Computed values

| formula | space group | case | method | remark | result | observed |
|---|---|---|---|---|---|---|
| 1T-VSe₂ | P-3m1, trigonal | - | r²SCAN+D3(BJ) | - | density of states within about 0.4 eV of the Fermi level 0.581 states/eV per atom; spin polarisation near the Fermi level 78.18 %; largest spin moment on one atom 1.232 μB | - |
| Ca₃SbBr₃ | Pm-3m, cubic | - | DFT (PBEsol) | - | mean electron effective mass 0.37 m_e | - |
| stishovite (SiO₂) | P4₂/mnm, tetragonal | (001) face, slab thickness = 9.4 Å | r²SCAN+D3(BJ) | - | electron affinity 3.60 eV | SiO2 (amorphous): electron affinity = 0.9 eV (300 K, approximate) |
| La2WN4 | Fddd | (010) surface, 5.3 Å film | HISS | - | ionization energy 5.51 eV | - |
| Sr3Cu2Fe2As4 | P-3m1 | neutral Sr vacancy (next to 6 As, 3 Cu and 3 Fe), 33-atom cell | r2SCAN meta-GGA | - | mean outward shift of the defect site's first shell of neighbours 0.005 Å; largest shift of a host atom 0.211 Å | - |
| ordered PdIn₀.₅Al₀.₅ | P4/mmm, tetragonal | - | DFT (PBEsol) | - | lowest optical phonon at the zone centre (negative if imaginary) 89.19 cm⁻¹ | - |
| NbAu₂ | P6/mmm, hexagonal | Mn_Nb center, 1 out of 9 | MACE-MPA-0 (machine-learned potential) | - | substitution energy 0.98 eV | - |
| TiCu6Al6 | C2/m | neutral C interstitial, 26-atom cell | DFT (PBEsol) | - | density of states within about 0.4 eV of the Fermi level 0.314 states/eV per atom | - |
| ordered PtS₀.₄Se₀.₆Te | P3m1, trigonal | P_Te center (site 4 of 5), 1 out of 15 | r²SCAN+D3(BJ) | - | substitution energy 0.30 eV | - |
| (110)-oriented Nb₄Mn₅Al surface | P4/mmm, tetragonal | slab thickness = 4.3 Å | r2SCAN meta-GGA | doubtful | work function 4.35 eV | - |
| ScBiSb₂Se₆ | - | V_Se× center (site 6 of 6) in a sheet, cell size N_atoms = 20 | HSE06 hybrid DFT | doubtful | electron affinity 4.22 eV | - |
| orthorhombic Cu₃AsS₄ | - | - | r2SCAN meta-GGA | - | calculated widest gap near the Fermi level 1.000 eV; calculated gap between filled and empty levels 0.160 eV | band gap = 1.24 eV |
| RbSeO₄F | P-1, triclinic | - | r²SCAN0 | - | calculated band gap 6.48 eV | - |
| Na₂LaSbTe₄ | P2/m, monoclinic | - | r²SCAN+D3(BJ)-ATM | - | calculated band gap 1.12 eV | - |
| Y2Ir3GaSi4 | C222 | Pb substituting for Si (site 3 of 3), 1 in 12 | TM | doubtful: it includes the strain energy of another functional's geometry | substitution energy 1.92 eV | - |
| Ga5PAs3Sb | R3m | (11-20) surface, 6.1 Å film | HISS | - | ionization energy 5.62 eV | - |
| Ti₆CO₂ | Pnnm, orthorhombic | - | r2SCAN meta-GGA | - | density of states within about 0.4 eV of the Fermi level 0.680 states/eV per atom | - |
| HfNb₂Se₆ | - | Ta_Nb center in a sheet, 1 out of 6 | r2SCAN meta-GGA | - | lattice constant a 3.618 Å; lattice constant b 18.83 Å; change in area per atom 0.908 % | - |
| Zr₃InB | Pm-3m, cubic | - | r²SCAN+SOC | - | formation energy -0.52 eV/atom | - |
| TaMo₄ | I4/mmm, tetragonal | V_Ta× center, Ta-rich environment, 25 atoms per supercell | r2SCAN meta-GGA | - | formation energy 4.72 eV | - |
| PtNi₂Si₄ | R-3m, rhombohedral | - | HSE03 | - | calculated band gap 0.00 eV | - |
| ordered BiSbSTe₀.₅Se₁.₅ | Cm, monoclinic | - | PET-OMat-S+D3(BJ) (machine-learned potential) | - | shear modulus (Hill average) 16.97 GPa; Young's modulus (Hill average) 43.43 GPa; highest zone-centre vibration of the computed cell 237.1 cm⁻¹; energy of mixing from BiSbSTe2 and BiSbSSe2 in the Cm structure 18.20 meV/atom; Poisson's ratio (Hill average) 0.280 | - |
| Ni₃Si₄ | C2/m, monoclinic | - | MS-PBEl | doubtful: it includes the strain energy of another functional's geometry | formation energy -0.36 eV/atom | - |
| D024 TiPt₃ | P6₃/mmc, hexagonal | La_Ti center (site 2 of 2), 1 out of 8 | MS-B86bl | doubtful: it includes the strain energy of another functional's geometry | substitution energy 1.45 eV | - |
| CaB2NbO6 | R-3 | neutral Nb vacancy, 40-atom cell, from the pure elements | r²SCAN-L | doubtful: it includes the strain energy of another functional's geometry | formation energy 5.10 eV | - |
| BaBiSb | C2/c, monoclinic | - | DFT (PBEsol) | - | bulk modulus 43 GPa | - |
| NbWMn₄ | P-3m1, trigonal | - | PET-OMat-S (machine-learned potential) | - | lowest optical phonon at the zone centre (negative if imaginary) 78.38 cm⁻¹ | - |
| HfNb₂N₃ | P-6m2, hexagonal | C_N center (site 1 of 3), 1 out of 24 | r²SCAN+D3(BJ)-ATM | - | density of states within about 0.4 eV of the Fermi level 0.277 states/eV per atom | - |
| (100)-oriented YScSi surface | I4/mmm, tetragonal | slab thickness = 8.3 Å | r²SCAN+D3(BJ) | - | density of states within about 0.2 eV of the Fermi level 1.258 states/eV per atom | - |
| SnS₂ | R-3m, rhombohedral | - | rVV10 | - | volume 23.6 Å³/atom | - |
| MgCo₆GaC₂ | Fm-3m, cubic | V_Ga× center, cell size N_atoms = 40 | DFT (PBEsol) | - | density of states within about 0.4 eV of the Fermi level 0.920 states/eV per atom; spin polarisation near the Fermi level -23.16 %; net spin moment of the cell 7.081 μB; largest spin moment on one atom 0.357 μB | - |
| NiCu2Zn3 | P-3m1 | (10-10) surface, 7.1 Å film | r2SCAN meta-GGA | - | density of states within about 0.2 eV of the Fermi level 0.405 states/eV per atom | - |